Within WC, KPS in P21/m, monoclinic (remark: doubtful: it includes the strain energy of another functional's geometry) is found to have a heat of formation of -0.65 eV atom⁻¹.
Within r2SCAN+D3(BJ)+SOC, NbWGe2Si2 in C2/m is found to have a heat of formation of -0.23 eV atom⁻¹.
In the lab, H4ZnO2Br2 (phase not stated) shows a formation enthalpy of -220.9 kcal/mol (298 K). H4ZnO2Br2 in C2/m was studied in PBEsol, where its heat of formation equals -1.04 eV atom⁻¹.
Within LDA, the calcium gallium oxide CaGa2O4 in Cmcm, orthorhombic is found to have a heat of formation of -2.47 eV atom⁻¹.
SrPdAg4 in F-43m was studied in optB86b-vdW, where its heat of formation equals -0.18 eV atom⁻¹.
Within HSE06, the chromium iron iodide CrFe2I6 in C2/m, monoclinic (remark: doubtful: it includes the strain energy of another functional's geometry) is found to have a heat of formation of -0.66 eV atom⁻¹.
Within MACE-MPA-0+D3(BJ) (machine-learned potential), the strontium lanthanum titanium oxide SrLa2TiO6 in C2/m, monoclinic is found to have a heat of formation of -3.42 eV atom⁻¹.
Within LDA, the rubidium potassium iodide Rb3K2I5 in Immm, orthorhombic (remark: doubtful: it includes the strain energy of another functional's geometry) is found to have a heat of formation of -1.68 eV atom⁻¹.
Within SCAN+rVV10, the sodium lithium magnesium chloride NaLiMgCl4 in P2/m, monoclinic is found to have a heat of formation of -2.18 eV atom⁻¹.
Within BLYP, the strontium indium tin oxide SrIn2SnO6 in R3, rhombohedral (remark: doubtful: it includes the strain energy of another functional's geometry) is found to have a heat of formation of -1.79 eV atom⁻¹.
TiIrCu2 in P4/nmm was studied in optPBE-vdW, where its heat of formation equals -0.33 eV atom⁻¹.
the barium zinc tungsten selenide Ba2ZnWSe6 in Fm-3m, cubic was studied in SCAN (remark: doubtful: it includes the strain energy of another functional's geometry), where its heat of formation equals -0.97 eV atom⁻¹.
Within PET-OMat-S (machine-learned potential), B5N2PAs2 in Cm is found to have a heat of formation of -0.06 eV atom⁻¹.
Within r²SCAN, RbScGeBr3Cl3 in P1, triclinic is found to have a heat of formation of -1.78 eV atom⁻¹.
Within r²SCAN, intermetallic SrPdCu4 in F-43m, cubic is found to have a heat of formation of -0.09 eV atom⁻¹.
When SrSi2 (I41/amd) is measured, the formation enthalpy is -120.9 kJ/mol, or -0.4177 eV/atom (298 K, Knudsen effusion mass spectrometry and weight loss). Within PET-OMat-S (machine-learned potential), the strontium silicide SrSi2 in P63/mmc, hexagonal is found to have a heat of formation of -0.33 eV atom⁻¹.